Calculated properties

Calculations on ordered Ta0.5Nb0.5ZrTi2As2 in Amm2 with MACE-MPA-0 (machine-learned potential) yield a shear modulus (Hill average) of 73.46 GPa, a Young's modulus (Hill average) of 192.6 GPa, a Poisson's ratio (Hill average) of 0.311, a longitudinal speed of sound in a polycrystal of 5.846 km/s, a transverse speed of sound in a polycrystal of 3.063 km/s and an elastic Debye temperature of 398.7 K.

Calculations on Mg2Ge2SbPAs2 in P1 with SevenNet-0 (machine-learned potential) yield a shear modulus (Hill average) of 13.14 GPa, a Young's modulus (Hill average) of 35.97 GPa, a Poisson's ratio (Hill average) of 0.369, a longitudinal speed of sound in a polycrystal of 3.997 km/s, a transverse speed of sound in a polycrystal of 1.823 km/s and an elastic Debye temperature of 206.3 K.

Calculations on Ta4Hf5 in P-3m1 with SevenNet-0 (machine-learned potential) yield a shear modulus (Hill average) of 11.60 GPa, a Young's modulus (Hill average) of 33.83 GPa, an elastic constant C11 of 165.3 GPa, an elastic constant C12 of 144.1 GPa, an elastic constant C13 of 122.4 GPa and an elastic constant C33 of 133.4 GPa.

With SevenNet-l3i5 (machine-learned potential), we obtain for Sc9Al3SO2 in P-3m1 a shear modulus (Hill average) of 47.48 GPa, a Young's modulus (Hill average) of 124.8 GPa, an elastic constant C11 of 177.2 GPa, an elastic constant C12 of 83.49 GPa, an elastic constant C13 of 81.56 GPa and an elastic constant C33 of 162.6 GPa.

With PET-OMat-S (machine-learned potential), we obtain for Fe5CoPd6 in Immm a shear modulus (Hill average) of 73.09 GPa, a Young's modulus (Hill average) of 187.6 GPa, a Poisson's ratio (Hill average) of 0.284, a longitudinal speed of sound in a polycrystal of 4.955 km/s, a transverse speed of sound in a polycrystal of 2.723 km/s and an elastic Debye temperature of 377.6 K.

Calculations on AgSbF4 in P4/mmm with PET-MAD-S 1.6+D3(BJ) (machine-learned potential) yield a shear modulus (Hill average) of 32.97 GPa, a Young's modulus (Hill average) of 87.89 GPa, an elastic constant C11 of 159.8 GPa, an elastic constant C12 of 68.44 GPa, an elastic constant C13 of 55.92 GPa and an elastic constant C33 of 120.4 GPa.

Calculations on SnS in P21/m with rev-vdW-DF2 yield a shear modulus (Hill average) of 21.71 GPa, a Young's modulus (Hill average) of 54.16 GPa and a Poisson's ratio (Hill average) of 0.247. In the lab, SnS (Pnma) shows a shear modulus of 23.11 GPa (polycrystal, 97% dense, ultrasonic speeds), a Young's modulus of 39.6 GPa (ultrasonic pulse echo) and a Poisson's ratio of 0.37 (ultrasonic pulse echo).

Calculations on Ir2Pt3Ni2 in R3m with MACE-MPA-0 (machine-learned potential) yield a shear modulus (Hill average) of 101.1 GPa, a Young's modulus (Hill average) of 269.6 GPa, an elastic constant C11 of 455.8 GPa, an elastic constant C12 of 209.8 GPa, an elastic constant C13 of 175.7 GPa and an elastic constant C33 of 395.1 GPa.